When TaAu₄ (I4/m) is calculated with DFT-r2SCAN, the cell volume per atom is 17 Å³/atom.
We ran r2SCAN+rVV10 on K₂AuSb (R3m) and found that its cell volume per atom is 30 Å³/atom.
We ran r2SCAN+rVV10 on Ra₂PbF₆ (I4/mmm) and found that its cell volume per atom is 20 Å³/atom.
We ran DFT-PBEsol on PtB (P3̄m1) and found that its cell volume per atom is 11 Å³/atom. In experiments on PtB (P63/mmc), the volume is 9.91 Å³/atom (diffraction).